Computed values

1. NiO8Te3Zn (No. 5), (1 1 1) face: the study of adsorption in HSE06+D4 (starting from r2SCAN's structures) adsorption energy of OH by HSE06+D4 1.571 eV
2. Ti6Sn2N (P-3m1), (10-10) surface: r2SCAN surface energy 1.52 J/m²
3. Br6PbPt (No. 15), K_{Pb}: r2SCAN+rVV10, against HSE06's band edges defect's acceptor level, above the valence-band top 0.75 eV, defect's deepest level, from the nearer band edge 0.75 eV
4. CuSb3Ti5 (No. 193): r2SCAN bulk modulus 129 GPa
5. Al3CuEr3Si2 (No. 189): r2SCAN shear modulus 67 GPa, Young's modulus 163 GPa
6. BaO12Sr3Ti4 (No. 107), Ga_{Ti}: the study of a defect (r2SCAN, against HSE06's band edges, with one trapped carrier's self-interaction removed) defect's formation energy in mid-gap, under the growth that favours it 0.05 eV
7. Cd5S4Se (No. 36): HSE06+D3 calculated least direct gap 2.03 eV, calculated band gap with spin-orbit coupling 2.00 eV, density 5.08 g/cm³, energy above competing phases 3 meV/atom
8. As3Pd5Sr2 (No. 72): HSE06 calculated band gap 0.00 eV
9. Ag24Mg7VF48 (P-1): r2SCAN shear modulus 15 GPa, Young's modulus 42 GPa
10. Co4Fe7Ga (No. 2): r2SCAN shear modulus 97 GPa, Young's modulus 247 GPa
11. Gd5Te7 (No. 12): HSE06 calculated band gap 0.00 eV
12. six-layer hexagonal barium ruthenium trioxide: r2SCAN net magnetic moment 0.40 μB per atom [expt.: BaRuO3 (3C cubic perovskite, Pm-3m): saturation moment per atom = 0.16 μB]